Ge2SbAsTe5 in P3m1
functional: PBE0@PBE
remark: doubtful: the step to a band edge, which was taken from another method's bands, may not hold here
calculated energy gap: 0.9 eV

SiC₂ in P3̄m1, +0.5% isotropic strain within the (0001) plane
functional: optB86b-vdW
volume per atom: 9 Å3/atom

T′-phase La₂CuO₄
functional: DFT (PBEsol)
volume per atom: 14 Å3/atom
expt.: La2CuO4 (Cmce): volume 13.58 Å³/atom (diffraction)

Mg₂Mn₉GaO₁₆ in R3m
functional: PBE+U
net magnetization: 1.4 Bohr magnetons per atom

MnFeNi₂ in P4/mmm
functional: MACE-MPA-0 (machine-learned potential)
remark: not the ground state
Hill-averaged shear modulus GH: 98.45 GPa
Hill-averaged Young's modulus: 246.4 GPa
c11: 215.4 GPa
c12: 106.5 GPa
c13: 136.4 GPa
c33: 359.1 GPa

SnAl2 in Pnnm
functional: DFT (PBE)
volume per atom: 24 Å3/atom

ferberite (FeWO₄), [001] axis strained uniaxially by +2%
functional: DFT (PBEsol)
first-shell W bond distance (max.): 2.097 Å
avg. transverse strain εT: -0.669 %

cubic BaTiO₃ in Pm3̄m
functional: DFT-LDA
calculated smallest direct gap: 1.865 eV
expt.: band gap 3.41 eV (thermal gap from high-temperature equilibrium conductivity (above 600 C), conductivity minimum vs PO2)

NbMo₃ in Cmmm
functional: PET-OMat-S (machine-learned potential)
volume per atom: 16 Å3/atom

ScAg₂FeF₇ in Imma
functional: PBE+U
a: 7.574 Å
unit-cell edge length b: 10.95 Å
c: 7.970 Å

Sr4Bi3 in I-43d, +2.4% uniaxial strain along [111]
functional: DFT (PBE)
remark: doubtful
average DOS within approximately ±0.4 eV of the Fermi level: 0.563 states/eV per atom

Ta3Mn3Al2 in R3m, on the lattice of V3Mn3Al2
functional: DFT (PBEsol)
net magnetization: 0.0 Bohr magnetons per atom

ordered Mg₀.₅Cd₀.₅ZnSiO₄ in C2, -1% isotropic strain within the (010) plane
functional: MACE-MPA-0 (machine-learned potential)
elastic strain energy: 0.713 meV/atom
average in-plane stress (σxx + σyy)/2 (tensile > 0): -0.929 GPa

ordered YSc₁.₅AlIn₀.₅N₄ in Pmm2, sheared by +1.8% between the [100] and [010] axes
functional: r2SCAN meta-GGA
reciprocal of the direction-averaged inverse hole effective mass: 0.446 mₑ
elastic strain energy: 1.827 meV/atom
shear stress: 2.781 GPa

ordered W₀.₅Mo₀.₅N in Cc
functional: DFT (PBEsol)
average DOS within approximately ±0.4 eV of the Fermi level: 0.388 states/eV per atom

ordered Ag₂Sb₀.₅As₀.₅ in P4mm
functional: PET-MAD-S 1.6 (machine-learned potential)
remark: without LO-TO splitting
highest-frequency Γ mode without LO–TO splitting: 160 cm⁻¹

ordered Sn₀.₂₅Si₀.₇₅ in R3m, [0001] axis strained uniaxially by -3%
functional: DFT (PBE)
elastic strain energy: 9.598 meV/atom
uniaxial stress (tension positive): -4.243 GPa

CdZnSiO₄ in Pmma
functional: DFT (PBEsol)
remark: doubtful
reciprocal of the direction-averaged inverse hole effective mass: 2.560 mₑ

Ca₂TiCrO₆ in I4/mmm
functional: PBE+U
a: 5.407 Å
c: 7.778 Å

WSSe in Cm, +1.6% (100) biaxial strain, out-of-plane dimension fixed
functional: PBE+D3(BJ)
reciprocal of the direction-averaged inverse hole effective mass: 0.700 mₑ
elastic strain energy: 7.509 meV/atom
average in-plane stress (σxx + σyy)/2 (tensile > 0): 4.024 GPa

orthorhombic tridymite (SiO₂) in C222₁
functional: PBE+D3(BJ)
remark: doubtful: it includes the strain energy of another functional's geometry
E_f: -2.8 eV/atom
expt.: SiO2 (low quartz (α), P3121): formation enthalpy -910.7 kJ/mol (298 K)

Ge₂GaSbTe₅ in Cm
functional: rSCAN
remark: doubtful: the gap is so narrow that the bands may be inverted
reciprocal of the direction-averaged inverse hole effective mass: 0.159 mₑ

ordered Sn₀.₅Ge₀.₅Se₀.₂₅S₀.₂₅Te₀.₅ in Pm, -3% isotropic strain within the (001) plane
functional: rev-vdW-DF2
volume per atom: 26 Å3/atom

CGeSi₁₄ in P4̄2m
functional: rSCAN
remark: doubtful: the gap is so narrow that the bands may be inverted
CBM effective mass: 0.18 mₑ